DFT results

We ran PBE+D3(BJ) on KCsB6H6 in No. 216 (remark: doubtful: it includes the strain energy of another functional's geometry) and found that its energy of mixing from KB3H3 and CsB3H3 in the Fm-3m structure is 10.81 meV/atom. We ran HSE06@PBE on the (110) surface of SnGeO4 in No. 109 (6.9 Å film) and found that its ionization energy is 9.3 eV. We ran r²SCAN on a neutral interstitial O atom (O(i)) in HfTi3N4 (hafnium titanium nitride) in No. 12 (32-atom cell) and found that its density of states within about 0.4 eV of the Fermi level is 0.358 states/eV per atom. We ran HSE06@PBE on alpha-NbBiO4 and found that its calculated widest gap near the Fermi level is 4.529 eV and its calculated gap between filled and empty levels is 4.529 eV. Experimentally, it has an optical gap of 3.08 eV (at an unstated temperature, by diffuse reflectance, on a polycrystal). We ran PBEsol+D3(BJ) on the (11-20) surface of AlIn2NP2 in No. 156 (3.8 Å film) (remark: doubtful: it includes the strain energy of another functional's geometry) and found that its surface energy is 0.9 J/m². We ran GGA-PBE on La2Y2Sc3AlO12 in P-4 (remark: doubtful: it includes the strain energy of another functional's geometry) and found that its formation energy is -3.3 eV per atom. We ran revTPSS on the (110) surface of zincblende InSb (7.0 Å film) and found that its electron affinity is 4.4 eV. Experimentally, it has an electron affinity of 4.59 eV (single crystal, (110) face, photoelectric threshold minus gap). When InSe in Pnnm is calculated with DFT-LDA, the volume is 25 Å³ per atom. When the (11-20) surface of MgZn4S5 in R3m (3.9 Å film) is calculated with DFT-LDA, the electron affinity is 3.1 eV. When the (010) surface of NbMo intermetallic in No. 65 (11.4 Å film) is calculated with GGA-PBEsol, the surface energy is 2.7 J/m². We ran SevenNet-0 (machine-learned potential) on a neutral Ag-site vacancy (VAg) (next to 8 Ag and 4 Al) in AlAg intermetallic in No. 123 (24-atom cell, Ag-rich) and found that its formation energy is 0.5 eV. When IrNiGe2 in Pmn21 is calculated with GGA-PBEsol (remark: doubtful), the density of states within about 0.2 eV of the Fermi level is 0.198 states/eV per atom.